| Compound | Space group | System | Theory | Remark | Result | expt. |
|---|---|---|---|---|---|---|
| ScSi2 | Fm-3m, #225 | - | PET-OMat-S (machine-learned potential) | - | energy relative to the Cmcm structure 597.8 meV/atom | - |
| Sr2PdLiAs2 | Pmmn | - | MACE-MPA-0 (machine-learned potential) | - | shear modulus (Hill average) 26.78 GPa; Young's modulus (Hill average) 67.91 GPa; highest zone-centre vibration of the computed cell 361.6 cm⁻¹; energy relative to the Amm2 order 35.85 meV/atom; Poisson's ratio (Hill average) 0.268; longitudinal speed of sound in a polycrystal 4.074 km/s | - |
| HfSnW2O10 | Cm, #8 | in the HfVW2O10 lattice | GW (G0W0@r2SCAN) | - | calculated band gap 1.78 eV | - |
| Nb12O29 | C2/m | +1.6% biaxial strain in the (100) plane | r2SCAN+SOC | - | density of states within about 0.4 eV of the Fermi level 0.179 states/eV per atom | - |
| SrCu2O2 | I41/amd | - | GW (G0W0@PBEsol) | - | calculated band gap 2.52 eV | band gap 3.3 eV (tetragonal, direct) |
| HfTi7B4N4 | Cm | - | PET-OMat-S (machine-learned potential) | - | volume 10.5 Å³/atom | - |
| Fe2PtPd4Ni5 | Pm, #6 | - | PBEsol | - | lattice constant a 5.264 Å; lattice constant b 3.612 Å; lattice constant c 8.292 Å; density 11.36 g/cm³; mean distance to the nearest neighbour 2.520 Å; β of the conventional cell 108.0 ° | - |
| ZnN6 | C2, #5 | 6 GPa | PBEsol | doubtful | hole mass (harmonic mean over directions) 2.898 m_e | - |
| orthorhombic Sb2Se3 | Pnma | +3% shear strain between [001] and [010] | r2SCAN+D4 | - | calculated smallest direct gap 1.170 eV | unstrained Sb2Se3 (orthorhombic, Pnma): smallest direct gap 1.17 eV (298 K) |
| WPd3 | Pm-3n, #223 | - | LDA | - | density of states within about 0.2 eV of the Fermi level 0.353 states/eV per atom | - |
| CsCl-type RhIn | Pm-3m, #221 | (110)-plane biaxial strain: +0.5% | r2SCAN | - | volume 16.6 Å³/atom | unstrained RhIn (Pm-3m): volume 16.32 Å³/atom (diffraction) |
| V2MoNi | P4/mmm | at 3 GPa | HSE06 | doubtful | mean Fermi velocity 2.869 10⁵ m/s | - |